Simulation summary

GGA-PBEsol run on CuAu-ordered InGaP2 (P-4m2), +1.5% uniaxial strain along [110], other dimensions held (remark: without LO-TO splitting) finished: highest Γ-point phonon frequency = 330 1/cm; vs measured: unstrained InGaP2 (alloy, F-43m): highest zone-centre phonon 372 cm⁻¹ (infrared transmission)